Q: What does HSEsol give for LaNaO6Ti2 (Pmm2, orthorhombic) (under an applied pressure of 10 GPa)?
A: The calculated bandgap energy is 3.60 eV.

Task: estimate the LDA (VWN) result for 3C-CSi.
Answer: calculated bandgap energy 1.33 eV
Measurements on CSi (F-43m) find a band gap of 2.2 eV (β (cubic, diamond-type)).

Q: What does rSCAN give for α-GaO4P?
A: The calculated bandgap energy is 5.56 eV.
Measurements on GaO4P (P3121) find a band gap of 7.1 eV.

Q: What does mBJ give for CaF4Sn (P2_1, monoclinic)?
A: The calculated bandgap energy is 5.00 eV.

Task: estimate the HSE06@PBE result for Ag3CsO2 (P-3m1, trigonal) ((0001)-plane biaxial strain: +1.6%, cell clamped out of plane).
Answer: calculated bandgap energy 2.55 eV

Task: estimate the DFT-PBE result for NiSi4Ti2W (Pm, monoclinic) (biaxial ε∥ = -2.4%, (001) plane).
Answer: calculated bandgap energy 0.00 eV

Q: What does vdW-DF2 give for CdSeTe2Zn2 (Cm, monoclinic) ((010)-plane biaxial strain: +2.4%, cell clamped out of plane)?
A: The calculated bandgap energy is 0.31 eV.

Task: estimate the DFT-PBE result for O5TiW (Pmn2_1, orthorhombic) (lattice fixed to that of HfWO5).
Answer: calculated bandgap energy 1.02 eV